formula & symmetry & system & method & remark & result & experiment \\
\hline
ordered Hg0.4Zn0.6Se0.2Te0.8 & Imm2 & (010) surface, slab thickness = 8.7 Å & PBE+D3 & - & CBM depth below vacuum 3.69 eV & - \\
ordered W0.5Mo0.5N & P3m1 & (11-20) surface, slab thickness = 7.2 Å & r²SCAN & - & work function φ 4.05 eV & - \\
Au2InGa2 & P63/mmc & (0001) surface, 19.7 Å film & r²SCAN & - & work function φ 4.16 eV & - \\
tungsten disulphide (WS2) & P63/mmc & 2D slab, 1 monolayer & rev-vdW-DF2 & - & ionization potential (IP) 5.84 eV & WS2 (R3m): ionisation energy 5.74 eV (film, 1 layer) \\
Cu3Sn & P63/mmc & (0001) surface, 6.3 Å film & PBEsol & - & surface energy σ 1.17 J m⁻² & - \\
Cs2NaSbCl6 & P4/mmm & - & r²SCAN & - & computed E_gap 1.25 eV & - \\
TaWMo2 & Fm-3m & (110) surface, 6.8 Å film & PBEsol & - & DOS near E_F (about ±0.2 eV) 1.099 states/eV per atom & - \\
Cu2SrO2 & Fddd & Ag dopant on a Sr site (Ag_Sr), substituted fraction x = 1/6 & LAK & - & largest atomic spin magnetic moment 0.126 μB & - \\
ordered BaZr0.5Ti0.5O3 & P4mm & N dopant on an O site (N_O) (next to 1 Ti and 1 Zr), with 16.7% nitrogen & PBEsol & - & cell spin magnetic moment 1 μB; largest atomic spin magnetic moment 0.263 μB & - \\
γ-trisilicon tetranitride & Fd-3m & neutral N interstitial (N_i), 28-atom simulation cell & r2SCAN+D3(BJ) & doubtful: the moment doesn't fit the electron count, so bands are partly filled on this k-mesh & computed largest gap near E_F 0.738 eV; computed HOMO-LUMO gap 0.000 eV & undoped Si3N4 (cubic spinel, Fd-3m): band gap 4.8 eV (powder, soft X-ray absorption and emission spectroscopy) \\
Ba2Ag2CS & P-6m2 & As substituting for C, 1 in 4 & PBEsol & doubtful & DOS near E_F (about ±0.4 eV) 0.287 states/eV per atom & - \\
SnHf3Se2S6 & - & neutral Se-on-S antisite defect (Se_S) (next to 2 Hf and 1 Sn) in a sheet, 36-atom simulation cell & RPBE & - & CBM depth below vacuum 6.18 eV & - \\